PBEsol run on Cd5S4Se (Imm2), -2.4% uniaxial strain along [001] finished: cell volume per atom = 25.3 A^3/atom
revPBE run on LiAl3 (P63/mmc) finished: cell volume per atom = 16.5 A^3/atom
MACE-MPA-0 (machine-learned potential) run on rock-salt SnTe, -2% biaxial strain in the (001) plane finished: cell volume per atom = 31.5 A^3/atom; vs lab value: unstrained SnTe (Fm-3m): volume 31.45 Å³/atom (diffraction)
PBE run on Nb3Si (I-4), -0.75% biaxial strain in the (001) plane finished: cell volume per atom = 17.0 A^3/atom; vs lab value: unstrained Nb3Si (Pm-3m): volume 18.79 Å³/atom (diffraction)
SevenNet-0 (machine-learned potential) run on Ti2P (P-62m) finished: cell volume per atom = 14.8 A^3/atom
PBE run on Ba2Ta2O7 (Fd-3m) finished: cell volume per atom = 15.0 A^3/atom
LDA run on SrCd2P2 (P-3m1) finished: cell volume per atom = 22.2 A^3/atom
PBE run on In3AlN4 (R3m) finished: cell volume per atom = 14.7 A^3/atom
AM05 run on W2Si3Ge (Amm2) finished: cell volume per atom = 13.6 A^3/atom
PET-OMat-S (machine-learned potential) run on CeAlSn (I41md), -1.6% biaxial strain in the (001) plane finished: cell volume per atom = 25.5 A^3/atom
GFN1-xTB (tight binding) run on zinc-blende InAs (F-43m), +3% biaxial strain in the (110) plane finished: cell volume per atom = 29.0 A^3/atom; vs lab value: unstrained InAs (F-43m): volume 27.79 Å³/atom (diffraction)
PBEsol run on TiScAl2O6 (R3) finished: cell volume per atom = 9.6 A^3/atom
rSCAN run on Pb2ZrTiO6 (P4mm) finished: cell volume per atom = 13.7 A^3/atom
PBE run on MnP-type FeAs (Pnma) finished: cell volume per atom = 13.6 A^3/atom; vs lab value: volume 13.81 Å³/atom (diffraction)
LDA run on Cu3Au-type PtCu3 finished: cell volume per atom = 11.9 A^3/atom
PET-OMat-S (machine-learned potential) run on WN2 (P63/mmc), -1.2% uniaxial strain along [0001] finished: cell volume per atom = 9.7 A^3/atom; vs lab value: unstrained WN2 (R-3m): volume 13.18 Å³/atom (diffraction)
r2SCAN run on LiCu7O4 (C2/m) finished: cell volume per atom = 12.6 A^3/atom
PBE+U run on MnCr2O5 (Cmcm) finished: cell volume per atom = 11.3 A^3/atom
CHGNet 0.3.0 (machine-learned potential) run on SrSnHfZrO6 (R3m), -0.5% biaxial strain in the (0001) plane finished: cell volume per atom = 14.8 A^3/atom
PET-OMat-S (machine-learned potential) run on ScGa2N3 (P3m1) finished: cell volume per atom = 12.8 A^3/atom
PBE run on AgSbSeTe (P3m1), +2% biaxial strain in the (0001) plane finished: cell volume per atom = 27.4 A^3/atom
MACE-MPA-0 (machine-learned potential) run on CoMn3Te4 (C2/m) finished: cell volume per atom = 21.6 A^3/atom
PBE run on In3Ga3N4As2 (P3m1), +0.5% biaxial strain in the (10-10) plane finished: cell volume per atom = 17.8 A^3/atom
rev-vdW-DF2 run on SnPt2S6 (P-31m), +2% biaxial strain in the (0001) plane finished: cell volume per atom = 21.1 A^3/atom